Q: What does revTPSS give for NbRu4MoC6 (space group P-6m2)?
A: The density of states within about 0.4 eV of the Fermi energy is 0.517 states/eV per atom.

Task: estimate the GGA-PBE result for HfWV<sub>2</sub>O<sub>8</sub> (space group Cmmm, No. 65) (ferromagnetically ordered).
Answer: density of states within about 0.4 eV of the Fermi energy 0.492 states/eV per atom, electron spin polarization in an energy window around E<sub>F</sub> 87.15 % and maximum site-projected spin moment 1.628 μB

Q: What does r²SCAN give for CoCu (space group Cm, No. 8)?
A: The density of states within about 0.4 eV of the Fermi energy is 0.694 states/eV per atom, the electron spin polarization in an energy window around E<sub>F</sub> is -58.88 % and the maximum site-projected spin moment is 1.875 μB.

Q: What does SCAN give for B-phase vanadium dioxide?
A: The density of states within about 0.4 eV of the Fermi energy is 0.364 states/eV per atom, the electron spin polarization in an energy window around E<sub>F</sub> is 99.98 % and the maximum site-projected spin moment is 1.171 μB.

Q: What does r²SCAN give for ZrNb<sub>3</sub>C<sub>2</sub>N<sub>2</sub> (space group P-3m1, No. 164) (P-3m1-ordered, unlike-pair fraction 25%)?
A: The density of states within about 0.4 eV of the Fermi energy is 0.341 states/eV per atom and the ΔE vs. P3m1 order is -0.627 meV per atom.

Task: estimate the RPBE result for ordered Ta<sub>0.5</sub>Nb<sub>0.5</sub>N (space group C2, No. 5).
Answer: density of states within about 0.4 eV of the Fermi energy 0.130 states/eV per atom

Q: What does r²SCAN give for ordered Sr<sub>0.5</sub>Ca<sub>0.5</sub>Pt<sub>3</sub>O<sub>4</sub> (space group Pm-3, No. 200)?
A: The density of states within about 0.4 eV of the Fermi energy is 0.194 states/eV per atom.

Task: estimate the DFT-LDA result for ZrI<sub>5</sub> (space group Cmcm, No. 63).
Answer: density of states within about 0.4 eV of the Fermi energy 0.528 states/eV per atom

Task: estimate the r²SCAN+rVV10 result for Nb<sub>3</sub>HfO<sub>8</sub> (space group Imm2, No. 44).
Answer: density of states within about 0.4 eV of the Fermi energy 0.255 states/eV per atom and ΔE vs. Cmmm order -49.35 meV per atom

Task: estimate the MS2 result for Pd<sub>5</sub>NiTe<sub>6</sub> (space group P-3m1, No. 164) (-0.75% [0001] uniaxial strain).
Answer: density of states within about 0.4 eV of the Fermi energy 0.559 states/eV per atom

Task: estimate the LAK result for Ti2CN (space group Cmmm) (+4.5% shear strain between [100] and [010]).
Answer: density of states within about 0.4 eV of the Fermi energy 0.292 states/eV per atom

Q: What does rVV10 give for Bi<sub>2</sub>Se (space group P-3m1, No. 164) ((0001) in-plane biaxial strain of +1%)?
A: The density of states within about 0.4 eV of the Fermi energy is 0.600 states/eV per atom and the half-trace of the in-plane stress tensor (compression negative) is 0.571 GPa.

Q: What does GGA-PBE give for ordered YNi<sub>4</sub>Ga<sub>0.5</sub>Al<sub>0.5</sub> (space group Cmmm, No. 65)?
A: The density of states within about 0.4 eV of the Fermi energy is 0.658 states/eV per atom.

Task: estimate the DFT-LDA result for SnPb<sub>2</sub>Sb<sub>2</sub>Te<sub>6</sub> (space group R3m, No. 160).
Answer: density of states within about 0.4 eV of the Fermi energy 0.236 states/eV per atom

Q: What does PBE+D3(BJ) give for ordered W<sub>0.25</sub>Mo<sub>0.75</sub>Se<sub>0.25</sub>Te<sub>1.75</sub> (space group Pm, No. 6) (+1% axial strain along [100] at fixed cross-section)?
A: The density of states within about 0.4 eV of the Fermi energy is 0.356 states/eV per atom, the energy difference ΔE with respect to the unstrained lattice is 1.050 meV per atom and the uniaxial normal stress (compression negative) is 1.492 GPa.

Task: estimate the PBE+D3(BJ) result for TaMoSn<sub>2</sub>S<sub>8</sub> (space group Pmm2, No. 25) ((010) in-plane biaxial strain of +1%).
Answer: density of states within about 0.4 eV of the Fermi energy 0.401 states/eV per atom, energy difference ΔE with respect to the unstrained lattice 1.680 meV per atom and half-trace of the in-plane stress tensor (compression negative) 1.358 GPa

As measured, TiFe2 (P63/mmc) has an ordered moment of 1.4 μB (for Fe, the largest, on the 6h site, at 4 K).
Q: What does LAK give for C14 Laves phase TiFe2 (space group P63/mmc) (-1.5% biaxial strain in the (0001) plane) (remark: doubtful)?
A: The density of states within about 0.4 eV of the Fermi energy is 0.560 states/eV per atom, the electron spin polarization in an energy window around E<sub>F</sub> is -2.17 % and the maximum site-projected spin moment is 2.412 μB.

Task: estimate the GGA-PBE result for K<sub>2</sub>W<sub>3</sub>O<sub>9</sub> (space group P-3m1, No. 164) (-1% [11-20] uniaxial strain).
Answer: density of states within about 0.4 eV of the Fermi energy 0.164 states/eV per atom

Q: What does r²SCAN give for Rh2Sn (space group Pnma) (-1% uniaxial strain along [010])?
A: The density of states within about 0.4 eV of the Fermi energy is 0.675 states/eV per atom, the energy difference ΔE with respect to the unstrained lattice is 0.328 meV per atom and the uniaxial normal stress (compression negative) is -0.979 GPa.

Q: What does r²SCAN give for WGeSi (space group Amm2, No. 38) (+2% [010] uniaxial strain) (remark: doubtful)?
A: The density of states within about 0.4 eV of the Fermi energy is 0.142 states/eV per atom.

Q: What does GGA-PBE give for Pt4S3Se3Te2 (space group Pm)?
A: The density of states within about 0.4 eV of the Fermi energy is 0.232 states/eV per atom.

Task: estimate the GGA-PBE result for HfPtS<sub>2</sub>Te<sub>2</sub> (space group Cm, No. 8).
Answer: density of states within about 0.4 eV of the Fermi energy 0.219 states/eV per atom

Q: What does GGA-PBEsol give for MoCrGe<sub>2</sub>S<sub>2</sub> (space group P2/m, No. 10) ((001) in-plane biaxial strain of +3%)?
A: The density of states within about 0.4 eV of the Fermi energy is 0.613 states/eV per atom, the maximum site-projected spin moment is 1.408 μB, the energy difference ΔE with respect to the unstrained lattice is 10.60 meV per atom and the half-trace of the in-plane stress tensor (compression negative) is 3.040 GPa.

Task: estimate the GGA-PBEsol result for SnCSi<sub>2</sub>Se<sub>8</sub> (space group P3m1, No. 156) (remark: doubtful).
Answer: density of states within about 0.4 eV of the Fermi energy 0.589 states/eV per atom